Simulation summary

Compound & Space group & System & experiment & Theory & Volume per atom [Å³ per atom] \\
\hline
Ga2Al2N3P & Pmm2 & - & - & PET-OMAD-S (machine-learned potential) & 12.8 \\
PdCoSi2 & Pmc21 & - & - & SevenNet-l3i5 (machine-learned potential) & 13.5 \\
Pb2AlZr & #51 & - & - & DFT (LDA) & 22.9 \\
inverse perovskite lithium barium hydride & - & - & - & DFT (r2SCAN) & 12.8 \\
ZrHfPbBaO6 & #47 & +2% uniaxial strain along [010] & - & DFT (PBEsol) & 14.4 \\
V3Ti3C2N4 & #12 & +1.2% biaxial strain in the (001) plane & - & DFT (PBE) & 9.5 \\
CuAu-I ordered GaInAs2 & #115 & - & - & MACE-MPA-0 (machine-learned potential) & 26.8 \\
SnGe3 & P-3m1 & +4.5% biaxial strain in the (0001) plane & - & PET-OMAD-S (machine-learned potential) & 27.4 \\
HgCd2S2Se & #8 & - & - & Stillinger-Weber (force field) & 25.9 \\
TiSiC2 & #186 & -0.8% biaxial strain in the (11-20) plane & - & PET-MAD-S 1.6+D3(BJ) (machine-learned potential) & 11.4 \\
Pb2ZrTiO6 (PZT 50/50) & #160 & - & - & SevenNet-0 (machine-learned potential) & 14.0 \\
perovskite-type Rh3YB & - & +1.5% biaxial strain in the (110) plane & unstrained Rh3YB (Pm-3m): volume = 14.44 Å³/atom (diffraction) & DFT (r2SCAN) & 14.8 \\
Sn2HfBa3O9 & #123 & - & - & DFT (r2SCAN) & 14.3 \\
Ni8Ge3Si & #25 & +0.75% uniaxial strain along [010] & - & DFT (PBEsol) & 11.3 \\
Au4BeS6 & #166 & - & - & DFT (LDA) & 21.4 \\
Zr2O3Te & #25 & - & - & DFT (PBE) & 20.4 \\